r2SCAN+rVV10 run on Ag2Ti2VO6(PO4) (Pna2_1) finished: mean atomic volume = 13 Å3/atom
r2SCAN run on half-Heusler LiCdAs (F-43m) finished: mean atomic volume = 21 Å3/atom
r2SCAN run on FeGa2N3 (I-4m2) finished: mean atomic volume = 11 Å3/atom
r2SCAN run on B2 MgHg finished: mean atomic volume = 20 Å3/atom [measured: volume 20.35 Å³/atom (diffraction)]
r2SCAN+U run on CaLaTiMoO6 (P21) finished: mean atomic volume = 12 Å3/atom
r2SCAN run on Mg4CdS5 (Cmc2_1) finished: mean atomic volume = 23 Å3/atom
r2SCAN run on Mg3Sb2 (trimagnesium diantimonide) (C2/m) finished: mean atomic volume = 28 Å3/atom [measured: Mg3Sb2 (P-3m1): volume 26.18 Å³/atom (diffraction)]
r2SCAN run on Sr6Ca2ScO9 (P-31m) finished: mean atomic volume = 15 Å3/atom
r2SCAN+rVV10 run on InSi2P (Pca21) finished: mean atomic volume = 22 Å3/atom
r2SCAN+rVV10 run on MoB2S4 (P3) finished: mean atomic volume = 16 Å3/atom
r2SCAN run on NaAgZn4Sc2O8 (R-3m) finished: mean atomic volume = 12 Å3/atom
r2SCAN run on PbTeO4 (lead(II) tellurate) (P2_1/c) finished: mean atomic volume = 15 Å3/atom
r2SCAN run on Cu2AuGa8 (P4/mmm) finished: mean atomic volume = 17 Å3/atom
vdW-DF-cx run on Pt3Hf3Re8Se12S16 (P-1) finished: mean atomic volume = 21 Å3/atom
r2SCAN run on AgAu4I5 (C2) finished: mean atomic volume = 36 Å3/atom
r2SCAN+rVV10 run on chalcopyrite silver aluminium diselenide finished: mean atomic volume = 24 Å3/atom [measured: volume 23.83 Å³/atom (diffraction)]
r2SCAN run on NaBiS2 (sodium bismuth disulfide) (R-3m) finished: mean atomic volume = 24 Å3/atom
r2SCAN run on NaMg7Fe4H24 (P-43m) finished: mean atomic volume = 7 Å3/atom
HSE06 run on hexagonal diyttrium dioxide sulfide (P-3m1) finished: mean atomic volume = 16 Å3/atom
r2SCAN+rVV10 run on In2AsP (I-42d) finished: mean atomic volume = 27 Å3/atom
r2SCAN run on Sc3Ga5 (Pnma) finished: mean atomic volume = 18 Å3/atom
r2SCAN+rVV10 run on MgCdTe2 (P-4m2) finished: mean atomic volume = 34 Å3/atom
r2SCAN+D4 run on LuIr3Te2 (P-3m1) finished: mean atomic volume = 20 Å3/atom
r2SCAN run on TaNiGa (Cmcm) finished: mean atomic volume = 14 Å3/atom
HSE06 run on CaGa2O4 (monocalcium gallate) (R-3m) finished: mean atomic volume = 12 Å3/atom [measured: CaGa2O4 (P21/c): volume 13.29 Å³/atom (diffraction)]
r2SCAN+rVV10 run on KB3S5 (P1) finished: mean atomic volume = 20 Å3/atom
PBEsol run on HgScO2 (R-3m) finished: mean atomic volume = 15 Å3/atom
r2SCAN+U run on Cu6In5AlO12 (P-31m) finished: mean atomic volume = 13 Å3/atom
r2SCAN run on K2C8Br (R-3m) finished: mean atomic volume = 17 Å3/atom
r2SCAN run on Fe7Al6 (P-1) finished: mean atomic volume = 12 Å3/atom
r2SCAN run on MoRuB4 (Pmma) finished: mean atomic volume = 9 Å3/atom
HSE06 run on SrHfO3 (strontium hafnium oxide) (Pnma) finished: mean atomic volume = 14 Å3/atom